formula, symmetry, method, result, lab value
LaRhIrO6, P-31c, r2SCAN, hydrostatic pressure coefficient of the energy gap -1.8 meV/GPa; computed slope of E_g versus the natural logarithm of volume 0.26 eV; computed dE_g^dir/d ln V 0.01 eV; d ln M/d ln V 0.26; B 144 GPa, -
beta-Na2PO3F, -, r2SCAN, hydrostatic pressure coefficient of the energy gap 87.4 meV/GPa; computed slope of E_g versus the natural logarithm of volume -3.85 eV; computed dE_g^dir/d ln V -3.78 eV; B 44.1 GPa, -
tetragonal BiOBr, -, r2SCAN+rVV10, hydrostatic pressure coefficient of the energy gap -45.7 meV/GPa; computed slope of E_g versus the natural logarithm of volume 1.42 eV; B 31.1 GPa, -
Fe3Cr2Sb(PO4)6, P1, r2SCAN+U, hydrostatic pressure coefficient of the energy gap -43.1 meV/GPa; computed slope of E_g versus the natural logarithm of volume 5.70 eV; computed dE_g^dir/d ln V 5.82 eV; d ln M/d ln V 0.17; B 132 GPa, -
C3H9SBr, P21/m, r2SCAN+rVV10, hydrostatic pressure coefficient of the energy gap -117 meV/GPa; computed slope of E_g versus the natural logarithm of volume 1.28 eV; computed dE_g^dir/d ln V 0.88 eV; B 11.0 GPa, -
Ca3V2O8, "R-3m, No. 166", r2SCAN, hydrostatic pressure coefficient of the energy gap 7.3 meV/GPa; computed slope of E_g versus the natural logarithm of volume -0.71 eV; computed dE_g^dir/d ln V -0.72 eV; B 97.0 GPa, "Ca3V2O8 (trigonal whitlockite-related, R3c): bulk modulus = 69 GPa (296 K, high-pressure synchrotron powder XRD)"
cubic perovskite CsPbF3, -, r2SCAN, hydrostatic pressure coefficient of the energy gap -99.7 meV/GPa; computed slope of E_g versus the natural logarithm of volume 4.58 eV; computed dE_g^dir/d ln V 4.58 eV; B 45.9 GPa, -
Mg5VO6, "C2/m, No. 12", r2SCAN+U, hydrostatic pressure coefficient of the energy gap 39.8 meV/GPa; computed slope of E_g versus the natural logarithm of volume -6.76 eV; computed dE_g^dir/d ln V -6.93 eV; d ln M/d ln V 0.05; B 170 GPa, -
K5La4Si4O16F, "I-4, No. 82", r2SCAN, hydrostatic pressure coefficient of the energy gap 66.4 meV/GPa; computed slope of E_g versus the natural logarithm of volume -6.12 eV; computed dE_g^dir/d ln V -6.04 eV; B 92.2 GPa, -
Sr2PdPtO6, "R-3, No. 148", r2SCAN, hydrostatic pressure coefficient of the energy gap 8.8 meV/GPa; computed slope of E_g versus the natural logarithm of volume -1.43 eV; computed dE_g^dir/d ln V -1.57 eV; B 162 GPa, -
Ag3PdF7, Cm, r2SCAN, hydrostatic pressure coefficient of the energy gap -17.6 meV/GPa; computed slope of E_g versus the natural logarithm of volume 0.89 eV; computed dE_g^dir/d ln V 0.65 eV; B 50.7 GPa, -
MgSbAsO6, P-31c, r2SCAN, hydrostatic pressure coefficient of the energy gap 39.9 meV/GPa; computed slope of E_g versus the natural logarithm of volume -5.09 eV; computed dE_g^dir/d ln V -4.95 eV; B 127 GPa, -
CsTiI3, "C2/c, No. 15", r2SCAN+U+rVV10, hydrostatic pressure coefficient of the energy gap -100 meV/GPa; computed slope of E_g versus the natural logarithm of volume 1.56 eV; computed dE_g^dir/d ln V 1.23 eV; d ln M/d ln V 0.13; B 15.6 GPa, -
CaVP4O12, C2/c, r2SCAN+U, hydrostatic pressure coefficient of the energy gap -44.2 meV/GPa; computed slope of E_g versus the natural logarithm of volume 2.23 eV; computed dE_g^dir/d ln V 2.18 eV; d ln M/d ln V 0.00; B 50.4 GPa, -
SnSiO3, "P2/c, No. 13", r2SCAN, hydrostatic pressure coefficient of the energy gap -39.3 meV/GPa; computed slope of E_g versus the natural logarithm of volume 1.69 eV; computed dE_g^dir/d ln V 1.65 eV; B 43.1 GPa, -
BiCrF6, "R-3, No. 148", r2SCAN+U, hydrostatic pressure coefficient of the energy gap -15.1 meV/GPa; computed slope of E_g versus the natural logarithm of volume 0.26 eV; computed dE_g^dir/d ln V -0.46 eV; d ln M/d ln V 0.00; B 17.3 GPa, -
C2H8MnN10, "P21, No. 4", r2SCAN+rVV10, hydrostatic pressure coefficient of the energy gap -93.0 meV/GPa; computed slope of E_g versus the natural logarithm of volume 2.08 eV; computed dE_g^dir/d ln V 1.97 eV; d ln M/d ln V -0.01; B 22.4 GPa, -
ZrCl4, P2/c, r2SCAN+rVV10, hydrostatic pressure coefficient of the energy gap -161 meV/GPa; computed slope of E_g versus the natural logarithm of volume 2.08 eV; computed dE_g^dir/d ln V 2.01 eV; B 12.9 GPa, -
Ba4OBr6, "P63mc, No. 186", r2SCAN+rVV10, hydrostatic pressure coefficient of the energy gap 80.8 meV/GPa; computed slope of E_g versus the natural logarithm of volume -2.49 eV; B 30.8 GPa, -
Sr2SnO4, "Cmce, No. 64", r2SCAN, hydrostatic pressure coefficient of the energy gap 72.7 meV/GPa; computed slope of E_g versus the natural logarithm of volume -8.99 eV; computed dE_g^dir/d ln V -8.73 eV; B 124 GPa, "Sr2SnO4 (I4/mmm): bulk modulus = 122 GPa (powder, synchrotron XRD in a diamond anvil cell)"
Mg4SnSi, "P4/mmm, No. 123", r2SCAN, hydrostatic pressure coefficient of the energy gap -26.5 meV/GPa; computed slope of E_g versus the natural logarithm of volume 1.37 eV; computed dE_g^dir/d ln V 0.83 eV; B 51.5 GPa, -
SrNiOS, "P4/nmm, No. 129", r2SCAN, hydrostatic pressure coefficient of the energy gap -23.9 meV/GPa; computed slope of E_g versus the natural logarithm of volume 1.77 eV; computed dE_g^dir/d ln V 1.74 eV; d ln M/d ln V 0.11; B 73.8 GPa, -
Sr2CaAs2, "P-3m1, No. 164", r2SCAN+rVV10, hydrostatic pressure coefficient of the energy gap -69.0 meV/GPa; computed slope of E_g versus the natural logarithm of volume 2.77 eV; computed dE_g^dir/d ln V -1.57 eV; B 40.1 GPa, -
GaBF4, "Pnma, No. 62", r2SCAN, hydrostatic pressure coefficient of the energy gap -74.1 meV/GPa; computed slope of E_g versus the natural logarithm of volume 0.88 eV; computed dE_g^dir/d ln V -0.01 eV; B 11.9 GPa, -
rutile MnF2, "P42/mnm, No. 136", r2SCAN+U, hydrostatic pressure coefficient of the energy gap -1.4 meV/GPa; computed slope of E_g versus the natural logarithm of volume 0.13 eV; computed dE_g^dir/d ln V -0.03 eV; d ln M/d ln V 0.06; B 92.6 GPa, "bulk modulus = 89.81 GPa (rutile, 298 K, adiabatic, Hill average from single-crystal elastic constants, ultrasonic pulse)"
Sr2LaSbO6, "R-3, No. 148", r2SCAN, hydrostatic pressure coefficient of the energy gap 61.1 meV/GPa; computed slope of E_g versus the natural logarithm of volume -7.63 eV; computed dE_g^dir/d ln V -8.54 eV; B 125 GPa, -
C8H14CuO12, "P21, No. 4", r2SCAN+rVV10, hydrostatic pressure coefficient of the energy gap -75.6 meV/GPa; computed slope of E_g versus the natural logarithm of volume 1.75 eV; computed dE_g^dir/d ln V 1.74 eV; B 23.2 GPa, -
CaBi2B4O10, "P-1, No. 2", r2SCAN, hydrostatic pressure coefficient of the energy gap -23.4 meV/GPa; computed slope of E_g versus the natural logarithm of volume 1.43 eV; computed dE_g^dir/d ln V 0.73 eV; B 61.2 GPa, -
Ca5In2P6, "Pbam, No. 55", r2SCAN, hydrostatic pressure coefficient of the energy gap 1.0 meV/GPa; computed slope of E_g versus the natural logarithm of volume -0.06 eV; computed dE_g^dir/d ln V 0.06 eV; B 58.0 GPa, -
Ba2YAlS5, "Cmc21, No. 36", r2SCAN+rVV10, hydrostatic pressure coefficient of the energy gap -68.9 meV/GPa; computed slope of E_g versus the natural logarithm of volume 3.19 eV; computed dE_g^dir/d ln V 1.62 eV; B 46.3 GPa, -
C6H6N4S2, "P21/c, No. 14", r2SCAN+rVV10, hydrostatic pressure coefficient of the energy gap -69.8 meV/GPa; computed slope of E_g versus the natural logarithm of volume 1.30 eV; computed dE_g^dir/d ln V 1.27 eV; B 18.6 GPa, -
Li2Sr6Cr2ON8, "P-1, No. 2", r2SCAN, hydrostatic pressure coefficient of the energy gap 12.8 meV/GPa; computed slope of E_g versus the natural logarithm of volume -1.01 eV; computed dE_g^dir/d ln V -1.05 eV; B 79.3 GPa, -